DFT results

Q: What does PET-OMat-S (machine-learned potential) give for Fe2Pt3Ni3 (space group P4mm) (-1% biaxial strain in the (001) plane)?
A: The cell volume per atom is 12.9 A^3/atom.

Task: estimate the DFT-LDA result for MnSe (space group P63/mmc) (remark: not the ground state).
Answer: cell volume per atom 15.4 A^3/atom
Measurements on MnSe (P63mc) find a volume of 24.70 Å³/atom (diffraction).

Q: What does PET-OMAD-S+D3(BJ) (machine-learned potential) give for Be<sub>3</sub>ZnO<sub>4</sub> (space group Amm2) (under +2.4% shear between [001] and [010])?
A: The E<sub>strain</sub> is 0.587 meV/atom and the stress in shear is 1.065 GPa.

Task: estimate the GGA-PBE result for Mn<sub>4</sub>GaAlB<sub>4</sub> (space group C2/m) (+1.5% equibiaxial strain in (010)).
Answer: net magnetization 0.18 μB per atom

Task: estimate the GGA-PBEsol result for HfTi5C3N3 (space group Cm) (+3.6% biaxial strain in the (100) plane).
Answer: DOS within ~0.4 eV of E<sub>F</sub> 0.317 states/eV per atom, E<sub>strain</sub> 46.57 meV/atom and ⟨σ<sub>∥</sub>⟩ (tension positive) 18.93 GPa

Q: What does DFT-LDA give for InGa3N4 (space group Cm) (-1% biaxial strain in the (100) plane)?
A: The electron band mass is 0.11 mₑ.

Task: estimate the MACE-MPA-0 (machine-learned potential) result for La<sub>2</sub>ScFeO<sub>6</sub> (space group P4/mmm).
Answer: cell volume per atom 12.8 A^3/atom

Task: estimate the GGA-PBEsol result for TaMnB<sub>2</sub> (space group Amm2) (+1.5% biaxial strain in (010), no Poisson relaxation).
Answer: DOS within ~0.2 eV of E<sub>F</sub> 0.511 states/eV per atom, average v<sub>F</sub> 3.022 10⁵ m/s, spin polarisation near the Fermi level 33.96 %, maximum atom-resolved spin moment 1.840 μB, E<sub>strain</sub> 7.794 meV/atom and ⟨σ<sub>∥</sub>⟩ (tension positive) 8.907 GPa

Task: estimate the SevenNet-l3i5 (machine-learned potential) result for ZrGe<sub>2</sub>S<sub>2</sub>O<sub>4</sub> (space group P1).
Answer: wavenumber of the lowest-lying optical phonon at the Brillouin zone centre (negative if imaginary) 74.84 cm^-1

Task: estimate the GGA-PBEsol result for ScInGa<sub>2</sub>O<sub>6</sub> (space group R3) (+1.5% equibiaxial strain in (0001)).
Answer: electron band mass 0.29 mₑ

Task: estimate the HSE06 hybrid DFT result for CdZnO<sub>2</sub> (space group P3m1).
Answer: calculated bandgap energy 1.47 eV

Task: estimate the GGA-PBEsol result for Na<sub>2</sub>LaYO<sub>4</sub> (space group C2/m) (uniaxial [100] strain of -3%).
Answer: calculated direct band gap 4.158 eV

Task: estimate the PBE+D3(BJ) result for TaMoSSe<sub>3</sub> (space group P3m1).
Answer: cell volume per atom 19.9 A^3/atom

Q: What does optB88-vdW give for IrRhCo<sub>2</sub> (space group Cm) (uniaxial [010] strain of -2%)?
A: The DOS within ~0.2 eV of E<sub>F</sub> is 1.464 states/eV per atom, the average v<sub>F</sub> is 3.127 10⁵ m/s, the spin polarisation near the Fermi level is -0.28 % and the maximum atom-resolved spin moment is 0.977 μB.

Task: estimate the GGA-PBE result for LuTlSSe (space group R3m) (remark: doubtful).
Answer: cell volume per atom 26.9 A^3/atom

Task: estimate the GGA-PBEsol result for Ce3ZrO8 (space group C2/m) (+1.5% biaxial strain in the (100) plane, other dimensions held).
Answer: average nearest-neighbor distance 2.264 Å, shortest bond length from O to its first coordination sphere 2.219 Å and maximum first-shell O–neighbour separation r<sub>max</sub> 2.776 Å

Q: What does DFT-LDA give for Bi<sub>2</sub>Te<sub>2</sub>Se (space group R-3m) (-4.5% equibiaxial strain in (0001))?
A: The cell volume per atom is 30.3 A^3/atom.

Q: What does r2SCAN meta-GGA give for SnReS<sub>2</sub>Se<sub>2</sub> (space group P3m1)?
A: The DOS within ~0.2 eV of E<sub>F</sub> is 0.376 states/eV per atom.

Task: estimate the HSEsol result for lead zirconium oxide (space group Amm2).
Answer: calculated bandgap energy 3.61 eV

Task: estimate the GGA-PBEsol result for NiCo<sub>2</sub>Si<sub>3</sub> (space group P4/mmm).
Answer: calculated bandgap energy 0.00 eV

Q: What does r2SCAN meta-GGA give for CoPdNi<sub>2</sub>Ge<sub>4</sub> (space group Pm) (remark: doubtful: it includes the strain energy of another functional's geometry)?
A: The formation energy is -0.26 eV atom⁻¹.

Task: estimate the PBE+D3(BJ) result for Al<sub>6</sub>TeSe<sub>2</sub>S<sub>3</sub> (space group Cm).
Answer: hole eff. mass (directional harmonic avg.) 0.497 mₑ

Task: estimate the HSEsol result for PbCaTi<sub>2</sub>O<sub>6</sub> (space group P4/mmm) (under an applied pressure of 4.5 GPa).
Answer: calculated bandgap energy 3.25 eV

Q: What does EAM (force field) give for AgAl3 (space group Pm-3m)?
A: The total energy with respect to the P-1 structure is 0.55 meV/atom.